HSE06 run on monoclinic La₂O(CN₂)₂ (space group C2/c, monoclinic) finished: computed least direct gap = 4.75 eV, computed band gap with spin-orbit coupling = 4.53 eV
HSE06 run on lanthanum stannate pyrochlore finished: computed least direct gap = 4.39 eV; vs lab value: band gap 4.5 eV (pyrochlore)
HSE06 run on AlTeI (space group Pnnm) finished: computed least direct gap = 3.11 eV, computed band gap with spin-orbit coupling = 2.93 eV, density = 3.62 g/cm³, energy above competing phases = -19 meV/atom
HSE06 run on tetragonal Zn₂GaPN₄ (space group I4̄, tetragonal) finished: computed least direct gap = 4.41 eV, computed band gap with spin-orbit coupling = 3.88 eV
HSE06 run on thiospinel CoRh₂S₄ finished: computed least direct gap = 1.56 eV, computed band gap with spin-orbit coupling = 1.41 eV
HSE06 run on chalcopyrite CuBSe₂ (space group I4̄2d, tetragonal) finished: computed least direct gap = 2.36 eV
r2SCAN run on monoclinic CaNiF₅ (space group C2/c, monoclinic) finished: computed least direct gap = 0.96 eV
HSE06 run on triclinic LaI₄ (space group P1̄, triclinic) finished: computed least direct gap = 2.39 eV, computed band gap with spin-orbit coupling = 2.23 eV
HSE06 run on monoclinic aluminum phosphate (AlPO₄) (space group P2₁, monoclinic) finished: computed least direct gap = 7.44 eV
HSE06 run on orthorhombic germanium difluoride (GeF₂) (space group P2₁2₁2₁, orthorhombic) finished: computed least direct gap = 5.60 eV, computed band gap with spin-orbit coupling = 5.20 eV
HSE06 run on Ag2HgSiTe4 (space group I-4) finished: computed least direct gap = 1.17 eV
HSE06 run on trigonal Mg₅Ta₄O₁₅ (space group P3̄c1, trigonal) finished: computed least direct gap = 4.31 eV, computed band gap with spin-orbit coupling = 4.29 eV
HSE06 run on trigonal SrZrTeO₆ (space group P312, trigonal) finished: computed least direct gap = 4.62 eV, computed band gap with spin-orbit coupling = 4.55 eV
HSE06 run on monoclinic Sr₂(PO₄)I (space group P2₁/c, monoclinic) finished: computed least direct gap = 5.37 eV, computed band gap with spin-orbit coupling = 5.09 eV
HSE06+D3 run on ZnGaPS (space group R3m) finished: computed least direct gap = 2.95 eV, computed band gap with spin-orbit coupling = 2.76 eV, density = 4.21 g/cm³, energy above competing phases = 29 meV/atom
HSE06 run on orthorhombic Y₂HfS₅ (space group Pnma, orthorhombic) finished: computed least direct gap = 2.03 eV
HSE06 run on tetragonal BeCdGe₂P₄ (space group I4̄, tetragonal) finished: computed least direct gap = 2.01 eV, density = 4.08 g/cm³
HSE06 run on tetragonal zinc thiogallate (ZnGa₂S₄) (space group P4̄2m, tetragonal) finished: computed least direct gap = 3.24 eV
HSE06 run on monoclinic Ba₂GeTe₂Se₂ (space group P2₁/m, monoclinic) finished: computed least direct gap = 1.64 eV, computed band gap with spin-orbit coupling = 1.50 eV
HSE06 run on chalcopyrite BeSnAs₂ finished: computed least direct gap = 1.55 eV
HSE06 run on trigonal InGeSe₃ (space group P3̄1m, trigonal) finished: computed least direct gap = 1.71 eV, computed band gap with spin-orbit coupling = 1.21 eV
HSE06 run on Ba5(BO3)3(CN) (space group C2221) finished: computed least direct gap = 5.07 eV, computed band gap with spin-orbit coupling = 5.06 eV
HSE06 run on monoclinic praseodymium metaborate (PrB₃O₆) (space group C2/c, monoclinic) (remark: 4f levels left out) finished: computed least direct gap = 7.41 eV, computed band gap with spin-orbit coupling = 7.34 eV
HSE06 run on monoclinic Cu₂ZnIn₂S₅ (space group Cm, monoclinic) finished: computed least direct gap = 1.17 eV
r2SCANh run on 2H-LiNbS₂ (space group P6₃/mmc, hexagonal) finished: computed least direct gap = 2.07 eV, computed band gap with spin-orbit coupling = 1.23 eV, density = 4.33 g/cm³, energy above competing phases = -82 meV/atom
HSE06 run on GaSiO3 (space group C2/c) finished: computed least direct gap = 4.26 eV
HSE06 run on Tl2Mn2O7 (space group Fd-3m) finished: computed least direct gap = 1.89 eV, density = 8.75 g/cm³, energy above competing phases = -8 meV/atom
HSE06 run on triclinic MgIn₁₄SnO₂₄ (space group P1̄, triclinic) finished: computed least direct gap = 2.70 eV, computed band gap with spin-orbit coupling = 2.67 eV
HSE06 run on tetragonal Cu₂GaAlTe₄ (space group I4̄, tetragonal) finished: computed least direct gap = 1.70 eV; vs lab value: Cu2GaAlTe4 (alloy, I-42d): band gap 1.42 eV (nanostructure)
HSE06 run on Cu2WO4 (space group P-1) finished: computed least direct gap = 2.68 eV, computed band gap with spin-orbit coupling = 2.58 eV, density = 6.52 g/cm³, energy above competing phases = 37 meV/atom; vs lab value: Cu2WO4 (P1): band gap 1.97 eV (powder, diffuse reflectance)
PBEsol run on tetragonal Sb₂O(SO₄)₂ (space group P4₁2₁2, tetragonal) finished: computed least direct gap = 4.35 eV
HSE06 run on monoclinic CuTaO₃ (space group C2/m, monoclinic) finished: computed least direct gap = 2.93 eV; vs lab value: CuTaO3 (R-3c): band gap 2.23 eV (powder, diffuse reflectance)